DFT results

With SCAN, we obtain for a neutral carbon vacancy defect (VC) (site 3 of 4) in orthorhombic ZrSi$_2$C$_3$ (space group Pmm2, orthorhombic) (48-atom supercell, elemental reference states) (remark: doubtful: it includes the strain energy of another functional's geometry) a ΔE$_f$ of 0.14 eV.
Calculations on MgCd2ZnTe4 (space group Cm) with r2SCAN yield an effective mass of electrons of 0.13 m0.
Calculations on rhombohedral HfTa$_3$Sb$_4$ (space group R3, rhombohedral) with PBEsol yield a theoretical E$_g$ of 0.00 eV.
With HSE12s, we obtain for double perovskite La$_2$NiPtO$_6$ (010) (slab thickness = 5.7 Å) a theoretical E$_g$ of 1.40 eV.
With r²SCAN+SOC, we obtain for tetragonal Sc$_5$Bi$_4$Se (100) (space group I4/mmm, tetragonal) (slab thickness = 8.3 Å) a D(E) averaged from about 0.2 eV below to about 0.2 eV above E$_F$ of 0.488 states/eV per atom.
Calculations on a substitutional aluminum impurity at the gallium site (AlGa) (5-fold site) in monoclinic Sr$_3$Mg$_3$Ga$_8$ (space group C2/m, monoclinic) (substitution level 1/16) with r2SCAN yield a D(E) averaged from about 0.4 eV below to about 0.4 eV above E$_F$ of 0.285 states/eV per atom.
With PBEsol, we obtain for PdPt3Cu4 (space group Im-3m) a maximum zone-centre phonon frequency ω$_{max}$ of the modelled cell of 244.0 cm⁻¹ and a formation energy referenced to the Pm$\bar{3}$m phases of PdCu and PtCu of -8.184 meV per atom.
Calculations on a substitutional bismuth impurity at the silicon site (BiSi) (site 8 of 8) in orthorhombic Si$_4$CGe$_3$ (space group Pmm2, orthorhombic) (6.25% Bi doping) with HSE06 yield a D(E) averaged from about 0.4 eV below to about 0.4 eV above E$_F$ of 0.062 states/eV per atom.
With HSE06, we obtain for rhombohedral Ni$_3$AuSn$_6$ (11$\bar{2}$0) (space group R$\bar{3}$m, rhombohedral) (slab thickness = 4.3 Å) (remark: doubtful) a D(E) averaged from about 0.2 eV below to about 0.2 eV above E$_F$ of 0.392 states/eV per atom.
Calculations on rhombohedral K$_2$SrCr$_2$O$_8$ (space group R$\bar{3}$m, rhombohedral) with r²SCAN+rVV10 yield a theoretical maximum gap around the Fermi energy of 3.131 eV and a theoretical HOMO-LUMO energy gap ΔE$_{HL}$ of 3.131 eV.
Calculations on neutral zinc on the tin site (ZnSn) (site 2 of 2) in monoclinic MgZnSn$_3$O$_8$ (space group Cm, monoclinic) (simulation box of 26 atoms) with PBE0 yield a theoretical maximum gap around the Fermi energy of 2.300 eV, a theoretical HOMO-LUMO energy gap ΔE$_{HL}$ of 1.424 eV, a net μ$_{spin}$ per cell of 2 μB and a maximum site-projected spin moment of 0.532 μB.
Calculations on tetragonal KLiSe (space group P4/nmm, tetragonal) with PET-MAD-S 1.6 (machine-learned potential) yield a V/N of 24.4 A^3/atom. When it is measured, the volume is 24.62 Å³/atom (diffraction).